{"compound": "TiCuAg", "space_group": "No. 107", "method": "r²SCAN+SOC", "density of states N(E) averaged over approximately EF ± 0.2 eV [states/eV per atom]": 0.397, "maximum spin magnetic moment on a single atom [Bohr magnetons]": 0.491, "largest orbital moment magnitude on any atom [Bohr magnetons]": 0.003}
{"compound": "CaLa₂TiO₆", "space_group": "No. 146", "system": "in the CaLa₂HfO₆ lattice", "method": "r²SCAN", "static εr": 30.6}
{"compound": "1T-platinum ditelluride", "system": "-1.6% (0001) biaxial strain", "method": "HSE06", "atomic volume [A^3/atom]": 25.6, "observed": "unstrained PtTe2 (P-3m1): volume 24.43 Å³/atom (diffraction)"}
{"compound": "Cs₂KOI", "space_group": "No. 123", "method": "LDA", "electron effective mass m* [m₀]": 0.31}
{"compound": "clinopyroxene magnesium metagermanate", "space_group": "No. 15", "method": "vdW-DF-cx", "remark": "doubtful: it includes the strain energy of another functional's geometry", "enthalpy of formation [eV per atom]": -2.22, "observed": "MgGeO3 (phase not stated): formation enthalpy -1208.3 kJ/mol, or -2.5046 eV/atom (298 K)"}
{"compound": "tetradymite (Bi₂Te₂S)", "space_group": "No. 166", "system": "-3% axial strain along [112̄0] at fixed cross-section", "method": "r²SCAN+rVV10", "remark": "without LO-TO splitting", "top zone-centre optical mode [cm⁻¹]": 207}
{"compound": "InAl₄BAs₆", "space_group": "No. 156", "method": "SevenNet-0 (machine-learned potential)", "Voigt–Reuss–Hill shear modulus [GPa]": 29.01, "E_Hill [GPa]": 75.83, "stiffness matrix element C11 [GPa]": 108.3, "stiffness matrix element C12 [GPa]": 47.00, "stiffness matrix element C13 [GPa]": 39.78, "stiffness matrix element C33 [GPa]": 119.5}
{"compound": "HfZrCSb", "space_group": "No. 187", "method": "PBEsol", "calculated band gap [eV]": 0.00}
{"compound": "W2Mo2Te5Se3", "space_group": "Pm", "method": "r²SCAN+rVV10", "enthalpy of formation [eV per atom]": -0.35}
{"compound": "Al₂AsP", "space_group": "No. 115", "method": "r²SCAN+D3(BJ)", "atomic volume [A^3/atom]": 21.5}
{"compound": "InAl₃N₃P", "space_group": "No. 156", "method": "r²SCAN", "density of states N(E) averaged over approximately EF ± 0.2 eV [states/eV per atom]": 0.064}
{"compound": "LuHTeSe", "space_group": "Pm", "method": "rVV10", "electron effective mass m* [m₀]": 0.63}
{"compound": "tetragonal WO3", "space_group": "P4/ncc", "system": "+3% uniaxial strain along [110], other dimensions held", "method": "DSH", "calculated min. direct gap [eV]": 2.570, "observed": "unstrained WO3 (P21/c): smallest direct gap 3.5 eV (direct optical gap, photoelectrochemical)"}
{"compound": "MgCd₄Se₅", "space_group": "No. 119", "method": "HSE06", "calculated min. direct gap [eV]": 1.817}
{"compound": "gamma′-gallium(II) selenide", "system": "-1.5% (0001) biaxial strain", "method": "PBEsol+D3", "atomic volume [A^3/atom]": 23.3, "observed": "unstrained GaSe (P63/mmc): volume 24.24 Å³/atom (diffraction)"}
{"compound": "CdZn₂In₂O₆", "space_group": "No. 160", "method": "SevenNet-0 (machine-learned potential)", "atomic volume [A^3/atom]": 14.0}
{"compound": "Sr₆AsN", "space_group": "No. 12", "method": "PBEsol", "lowest optical-branch frequency at the BZ center (negative for an imaginary mode) [cm⁻¹]": 52.17}
{"compound": "Mg₂Cd₂ZnS₅", "space_group": "No. 119", "method": "PET-MAD-S 1.6 (machine-learned potential)", "stiffness matrix element C44 [GPa]": 29.01, "Poisson's ratio (Voigt–Reuss–Hill average)": 0.352, "speed of sound (longitudinal, polycrystalline) [km/s]": 4.976, "polycrystalline shear wave velocity [km/s]": 2.380, "elastic Debye temperature θD [K]": 280.0}
{"compound": "MoVS2Se2", "space_group": "P3m1", "system": "at 1 GPa", "method": "r²SCAN+D3(BJ)", "lowest optical-branch frequency at the BZ center (negative for an imaginary mode) [cm⁻¹]": 32.05}
{"compound": "MnFe₂Si", "space_group": "No. 225", "system": "uniaxial strain ∥ [001]: +0.75%", "method": "PBEsol", "lowest optical-branch frequency at the BZ center (negative for an imaginary mode) [cm⁻¹]": 248.1}
{"compound": "thallous nitrate", "space_group": "No. 160", "system": "in the KNO₃ lattice", "method": "HSE12s", "calculated band gap [eV]": 4.33}
{"compound": "2H-tantalum(IV) sulfide", "system": "-3% (0001) biaxial strain", "method": "rev-vdW-DF2", "remark": "without LO-TO splitting", "top zone-centre optical mode [cm⁻¹]": 407, "observed": "unstrained TaS2 (2H, P63/mmc): highest zone-centre phonon 404 cm⁻¹ (single crystal, 300 K, Raman spectroscopy)"}
{"compound": "STO", "space_group": "No. 148", "method": "rigid-ion Morse (force field)", "atomic volume [A^3/atom]": 13.7, "observed": "SrTiO3 (Pm-3m): volume 11.85 Å³/atom (diffraction)"}
{"compound": "Pb₇SnTe₈", "space_group": "No. 225", "method": "r²SCAN", "lowest optical-branch frequency at the BZ center (negative for an imaginary mode) [cm⁻¹]": -25.63}